Simulation summary

hybrid DFT (HSE06) run on CuZnAs [#63] (remark: doubtful: it includes the strain energy of another functional's geometry) finished: ΔEf = 0.04 eV atom⁻¹
PET-OMAD-S (machine-learned potential) run on YAgGa [#187] finished: elastic constant C44 = 33.38 GPa, highest phonon frequency at q = 0 for the cell used in the calculation = 194.0 cm⁻¹, Poisson's ratio (Voigt–Reuss–Hill average) = 0.280, polycrystalline longitudinal sound velocity = 4.244 km/s, shear sound speed (polycrystalline) = 2.348 km/s, Debye temperature ΘD from the average sound velocity = 285.0 K
r2SCAN+rVV10 run on WPtS3Se [#156] (remark: without LO-TO splitting) finished: ω_max(Γ) = 355 cm⁻¹
DFT (r2SCAN) run on PtAl7 [#69] finished: calculated density = 5.194 g/cm^3, average nearest-neighbor distance ⟨dNN⟩ = 2.757 Å, cell length a = 5.696 Å, length of lattice vector b = 7.770 Å, lattice parameter c = 11.09 Å, ⟨d⟩ from the Pt site to its 12 NNs = 2.784 Å
HSE12s run on Pb2CdS2Se [P-3m1], at 1 GPa finished: calculated electronic band gap = 1.09 eV
DFT (PBEsol) run on Ga5NAs4 [I-4] finished: V/N = 19.8 Å3/atom
WC run on SnGe2Si5 [#160] (remark: doubtful: the gap is so narrow that the bands may be crossed or inverted) finished: calculated electronic band gap = 0.08 eV
hybrid DFT (HSE06) run on Cu2MgSiS3Te [Cm] finished: calculated electronic band gap = 2.17 eV
SOGGA11 run on aluminum vanadate [#12] (remark: doubtful) finished: harmonic average of the effective mass of holes over crystal directions = 4.644 m₀
DFT (PBEsol) run on rhombohedral BiFeO3 [R3c], -1.5% uniaxial strain along [0001], other dimensions held finished: lowest q = 0 optical phonon frequency ν_opt (minus sign if imaginary) = 92.93 cm⁻¹
HISS run on TaPt6Sn [P4/mmm] finished: lowest q = 0 optical phonon frequency ν_opt (minus sign if imaginary) = 67.71 cm⁻¹
DFT (r2SCAN) run on SnGeTe4 [#112] (remark: doubtful: it relaxed to a cell whose proportions differ from the given one's by over 8%) finished: G_VRH = 7.49 GPa, VRH Young's modulus = 19.60 GPa, elastic constant C11 = 28.51 GPa, elastic constant C12 = 4.42 GPa, elastic constant C13 = 18.58 GPa, elastic constant C33 = 26.48 GPa
DFT (r2SCAN) run on BaPbHfZrO6 [Cm] finished: ΔEf = -3.18 eV atom⁻¹
PET-OMat-S (machine-learned potential) run on ZrTi3N2 [#74], under 4 GPa pressure (remark: without LO-TO splitting) finished: ω_max(Γ) = 621 cm⁻¹
r2SCAN+D3(BJ) run on antimonselite (antimony selenide), +2% uniaxial deformation along [001] finished: V/N = 28.0 Å3/atom; vs experiment: unstrained Sb2Se3 (Pnma): volume 27.09 Å³/atom (diffraction)
DFT (LDA) run on LiTaPtHg [#216] finished: ΔEf = -0.30 eV atom⁻¹
vdW-DF3-opt2 run on CaHOF [#160], (0001) plane strained biaxially by -0.8% finished: E(ε) − E(0) = 0.762 meV/atom, avg. in-plane stress (+ = tension) = -1.033 GPa
HSE06+D3(BJ) run on P2OS2 [#36], at the lattice parameters of As2OS2 finished: calculated minimum direct energy gap = 1.362 eV
DFT (PBEsol) run on NbW2CN2 [#8] finished: ΔEf = -0.67 eV atom⁻¹
DFT (LDA) run on La2Y2Sn2O [#139] finished: ΔEf = -1.55 eV atom⁻¹
PET-MAD-S 1.6 (machine-learned potential) run on ZnCd2Al2Se6 [#1] finished: V/N = 26.3 Å3/atom
PET-OMat-S (machine-learned potential) run on Ca2MgSbAs [#36] finished: ΔEf = -0.95 eV atom⁻¹
DFT (PBEsol) run on Ca2PdNiZn [#44], under 10 GPa pressure (remark: without LO-TO splitting) finished: ω_max(Γ) = 266 cm⁻¹
EAM (force field) run on MoPt2Ag [#123] finished: lowest q = 0 optical phonon frequency ν_opt (minus sign if imaginary) = 63.25 cm⁻¹
PET-OMAD-S (machine-learned potential) run on Cd2Sn2P3Sb [C2] finished: Debye temperature ΘD from the average sound velocity = 244.7 K
DFT (PBEsol) run on Pb2HfTiO6 [#146], at the lattice parameters of Pb2HfZrO6 (remark: without LO-TO splitting) finished: ω_max(Γ) = 624 cm⁻¹
DFT (r2SCAN) run on LuPd2Ge2 [#139] finished: V/N = 17.8 Å3/atom
DFT (LDA) run on Co4GaSn3 [#47] finished: calculated electronic band gap = 0.00 eV
DFT (r2SCAN) run on TaWRu4Pt2 [#139] finished: ΔEf = -0.35 eV atom⁻¹
hybrid DFT (HSE06) run on ScInN2 [I41/amd], at 7.5 GPa finished: calculated minimum direct energy gap = 3.092 eV
r2SCAN+SOC run on HfNbV4 [#216] finished: N(E) within ~0.2 eV of EF = 1.829 states/eV per atom
DFT (r2SCAN) run on Al2GaN2As [P3m1] finished: N(E) within ~0.2 eV of EF = 0.149 states/eV per atom